First-principles data

[GGA-PBEsol] PbCd6HgSe8 in Pm, +1.5% equibiaxial strain in (001): lattice constant a = 7.632 Å, lattice constant b = 4.406 Å, lattice constant c = 14.22 Å, density = 5.954 g/cm³, mean distance to the nearest neighbour = 2.664 Å, shortest distance from Se to its first shell of neighbours = 2.634 Å
[r²SCAN] Sr2HfTiO6 in Amm2: mean electron effective mass = 1.92 electron masses
[GGA-PBE] epsilon-CoSi (remark: without LO-TO splitting): highest zone-center phonon frequency = 425 cm⁻¹ [experiment: highest zone-centre phonon 423.4 cm⁻¹ (B20 cubic, single crystal, 40 K, inelastic neutron scattering)]
[TPSS] LN-type ZnSnO3: calculated band gap = 1.30 eV [experiment: band gap 3.4 eV]
[r²SCAN] BaO2 in Pnma: energy relative to the I4/mmm structure = 22.54 meV/atom
[PBE0+D3(BJ)] Ta2O5 in Cmmm, +2% axial strain along [010] at fixed cross-section: calculated smallest direct gap = 4.965 eV [experiment: unstrained Ta2O5 (Amm2): band gap 4.0 eV (powder, diffuse reflectance)]
[LDA] Sc3In2Ga3 in P-6m2: density of states within about 0.2 eV of the Fermi level = 0.849 states/eV per atom
[GGA-PBE] TiNb7N8 in Pmmm: calculated band gap = 0.00 eV